Computed values

PBEsol run on MgCdSn2O6 (space group R3, No. 146) (remark: without LO-TO splitting) finished: top optical phonon = 610 cm-1
r2SCAN run on ZnIn5 (space group R32), +1% biaxial strain in the (0001) plane finished: density of states within about 0.2 eV of the Fermi level = 0.441 states/eV per atom, mean in-plane stress, positive in tension = 0.705 GPa
BLYP run on L11 PtCu (space group R-3m, No. 166), (0001) in-plane biaxial strain of +2%, no out-of-plane cell relaxation finished: density of states within about 0.2 eV of the Fermi level = 0.496 states/eV per atom, mean Fermi velocity = 6.521 10⁵ m/s, mean in-plane stress, positive in tension = 6.378 GPa
SCAN run on ReSSe (space group R3m) (remark: doubtful: it includes the strain energy of another functional's geometry) finished: energy of formation = -0.15 eV/atom
PET-MAD-S 1.6 (machine-learned potential) run on Ba2YInSe5 (space group Cmc2_1, No. 36), (001) biaxial strain, ε = +0.5% finished: volume = 30.5 Å³/atom; vs lab value: unstrained Ba2YInSe5 (Cmc21): volume 29.37 Å³/atom (153 K, diffraction)
PBEsol+D3(BJ) run on In2GaAsSb2 (space group Pm) (remark: doubtful: it includes the strain energy of another functional's geometry) finished: energy of formation = -0.02 eV/atom
B3LYP run on LuH3O3 (space group P6_3, No. 173) finished: calculated band gap = 6.12 eV
PBEsol run on Ti3VSi3Ge (space group Pm, No. 6), (010) biaxial strain, ε = -1% finished: lattice constant a = 4.246 Å, lattice constant b = 3.568 Å, lattice constant c = 7.407 Å, density = 5.207 g/cm³, mean distance to the nearest neighbour = 2.547 Å, shortest distance from V to its first shell of neighbours = 2.485 Å
PBEsol run on Pt7NiGe3Si5 (space group Pm, No. 6), (001) biaxial strain, ε = +2.4% finished: lattice constant a = 5.698 Å, lattice constant b = 3.689 Å, lattice constant c = 11.70 Å, density = 12.04 g/cm³, mean distance to the nearest neighbour = 2.421 Å, shortest distance from Pt to its first shell of neighbours = 2.402 Å
PBE run on KRbMn2F6 (space group Fm-3m, No. 225), (001) biaxial strain, ε = +0.75% finished: density = 3.668 g/cm³, mean distance to the nearest neighbour = 2.317 Å, shortest distance from F to its first shell of neighbours = 2.126 Å, longest distance from F to its first shell of neighbours = 2.154 Å, strain normal to the (001) plane = -0.558 %
PBE+SOC run on MnNiSe2 (space group P-3m1, No. 164), keeping the FeNiSe2 lattice finished: net moment = 0.72 μB/atom
PBE+D3(BJ) run on Rb2AuSbI6 (space group P4/mmm) (remark: doubtful: it includes the strain energy of another functional's geometry) finished: energy of formation = -0.95 eV/atom